Computed values

Within PBE+D4, Al2AsSb (space group P3m1) is found to have a polycrystalline shear wave velocity of 2.898 km/s and a Debye characteristic temperature from elastic data of 324.2 K. tetragonal K2SnCl6 was studied in rSCAN, where its electron effective mass m* equals 0.63 m₀. orthorhombic Ru2B3C (space group Pmn2_1) was studied in PET-OMat-S (machine-learned potential), where its V/N equals 8.8 Å³ per atom. Within DFT-PBE, monoclinic TaNbP2 (space group C2) (-0.5% biaxial strain in the (010) plane) is found to have a strain-induced change in total energy of 1.032 meV atom⁻¹ and an avg. in-plane stress (+ = tension) of -1.941 GPa. monoclinic NaAu3S2 (space group C2/m) (at 6 GPa) was studied in DFT-PBE, where its V/N equals 20.2 Å³ per atom. Within MACE-MPA-0 (machine-learned potential), Li2ZrWO6 (space group R3) (-1% biaxial strain in the (0001) plane) is found to have a V/N of 11.1 Å³ per atom. Experiment gives CaCO3 (calcite, R-3c) a highest zone-centre phonon of 1440 cm⁻¹ (powder, film, micro-Raman). Within DFT-PBE, calcite CaCO3 (space group R-3c) (remark: without LO-TO splitting) is found to have an ω_max(Γ) of 1399 cm^-1. In the lab, InGaO3 (P63/mmc) shows a volume of 11.42 Å³/atom (diffraction). hexagonal InGaO3 (space group P6_3/mmc) was studied in DFT-r2SCAN, where its V/N equals 11.5 Å³ per atom.